Calculated properties

r2SCAN+rVV10 predicts that Cd2SCl2 in P-3m1, #164 has a volume of 22.7 Å³/atom.
HSE06 predicts that TiTa3C2 in P3m1, #156 has a volume of 13.5 Å³/atom.
LDA gives BSiGeP in Cc, #9 a volume of 15.4 Å³/atom.
r2SCAN+SOC predicts that Zr2PtPd in Amm2 has a volume of 19.0 Å³/atom.
MACE-MPA-0 (machine-learned potential) gives GaBPSb in I2_12_12_1, #24 a volume of 19.2 Å³/atom.
r2SCAN+rVV10 gives SnPt2S2Te4 in C2/m, #12 a volume of 25.2 Å³/atom.
PBEsol predicts that NbMo7C4 in P3m1, #156 has a volume of 12.4 Å³/atom.
MS1 predicts that MgIn2GeN4 in I-42m has a volume of 13.7 Å³/atom.
As measured, CuGaS2 (I-42d) has a volume of 18.72 Å³/atom (diffraction). HSE06 predicts that CuAu-ordered copper gallium disulfide has a volume of 18.9 Å³/atom.
r²SCAN gives NbPd6Sb in P4/mmm, #123 a volume of 15.8 Å³/atom.
PBEsol gives Ta4W4TiRu in P-1, #2 a volume of 16.1 Å³/atom.
BEEF-vdW predicts that ordered Al2Zr0.5Ti0.5O5 in Amm2, #38 has a volume of 11.0 Å³/atom.
PET-OMAD-S (machine-learned potential) gives MgCN2 in P63/mmc (at 4.5 GPa) a volume of 10.4 Å³/atom.
r²SCAN predicts that ordered Sn0.2Si0.3Ge0.5 in R3m, #160 has a volume of 24.1 Å³/atom.
PET-MAD-S 1.6+D3(BJ) (machine-learned potential) gives MgHgZn2S4 in R3m a volume of 21.5 Å³/atom.
r2SCAN-L gives MoPd4 in I4/m, #87 ((001) in-plane biaxial strain of +1%) a volume of 15.2 Å³/atom.
HSE06 predicts that Ca3Mg2Cu2As4 in P-3m1, #164 has a volume of 21.5 Å³/atom.
Measurements on CaNi2Si (P63/mmc) find a volume of 17.16 Å³/atom (diffraction). PBEsol gives CaNi2Si in R-3m, #166 a volume of 16.5 Å³/atom.
PBEsol gives ZnSiPSb in Cc, #9 ((001) in-plane biaxial strain of +1.5%) a volume of 22.8 Å³/atom.
TM predicts that BeZnSe2 in R3m (remark: doubtful: the cell isn't fully relaxed) has a volume of 19.6 Å³/atom.
r²SCAN predicts that In2AlP2As in Cm has a volume of 24.7 Å³/atom.
r²SCAN gives BaPbMo2O8 in I-4, #82 a volume of 15.8 Å³/atom.
PET-OMat-S (machine-learned potential) gives Y2SeS2 in C2/m, #12 a volume of 27.0 Å³/atom.
r²SCAN gives CaCu2SiTe4 in I-42m, #121 a volume of 29.5 Å³/atom.
r2SCAN+SOC gives Mg2NbPd3 in P4/mmm, #123 a volume of 15.7 Å³/atom.
LDA gives ordered BaSe0.5Te0.5 in R-3m, #166 a volume of 37.3 Å³/atom.
r2SCAN+D3(BJ) predicts that Sn3S3Se2Te in P3m1, #156 has a volume of 24.9 Å³/atom.
MS0 gives InGaAl2N4 in I-4 (+1.5% biaxial strain in the (001) plane) a volume of 11.9 Å³/atom.
r²SCAN gives WIr2Cu in I4/mmm, #139 a volume of 14.0 Å³/atom.
PET-MAD-S 1.6 (machine-learned potential) gives YScAu2Ga2 in C2/m, #12 a volume of 19.4 Å³/atom.
PET-OMat-S (machine-learned potential) predicts that HfCoNiSi3 in R3m, #160 (at 4 GPa) has a volume of 14.2 Å³/atom.
PET-OMat-S (machine-learned potential) gives ordered Hf0.5Zr0.5VGe in P4mm, #99 a volume of 16.8 Å³/atom.